First-principles data

| Crystal | Space group | Case | Theory | Remark | Atomic volume [Å^3/atom] | experiment |
|---|---|---|---|---|---|---|
| Mn1 Ni1 Rh1 Sc1 | Pmmm | - | DFT-r2SCAN | - | 14.6 | - |
| PdSe2 | P21/c | - | vdW-DF3-opt2 | - | 21.7 | PdSe2 (Pbca): volume 21.20 Å³/atom (diffraction) |
| Ba1 Ni1 P2 V1 | I$\bar{4}$m2 | - | DFT-r2SCAN | - | 19.5 | - |
| CdZn2S2Se | Imm2 | - | DFT-r2SCAN | - | 22.3 | - |
| Fe1 Mn2 Si1 | F$\bar{4}$3m | - | r2SCAN+rVV10 | not the ground state | 11.9 | - |
| Ca4 O1 P1 Sb1 | I4mm | - | DFT-PBEsol | - | 23.2 | - |
| mercury selenide | Pmmn | - | DFT-PBEsol | - | 31.5 | HgSe (F-43m): volume 28.07 Å³/atom (diffraction) |
| ordered Mg$_{0.25}$Zn$_{0.75}$S | Pmm2 | - | DFT-PBEsol | - | 20.0 | - |
| Ag2 Cu1 | I4/mmm | - | HSE12s | - | 16.0 | - |
| Al3 Cu2 | P$\bar{3}$m1 | - | DFT-r2SCAN | - | 14.5 | - |
| Al2 Ga1 N3 | I4/mmm | -1.6% biaxial strain parallel to (001) | DFT-PBEsol | - | 8.5 | - |
| tetragonal silver gallium sulfide | - | - | DFT-r2SCAN | - | 21.5 | volume 21.15 Å³/atom (diffraction) |
| Cu1 H3 Sr1 | Cmc2$_{1}$ | at p = 2.5 GPa | mBEEF | - | 12.0 | - |
| Zr2AgAuZn2 | P-6m2 | at 7.5 GPa | DFT-PBEsol | - | 16.3 | - |
| HfTiSe4 | P2/m | +2% biaxial strain in the (100) plane | DFT (LDA) | - | 22.1 | - |
| Ca1 I6 Rb1 Sb1 | P312 | - | DFT-PBEsol | - | 46.8 | - |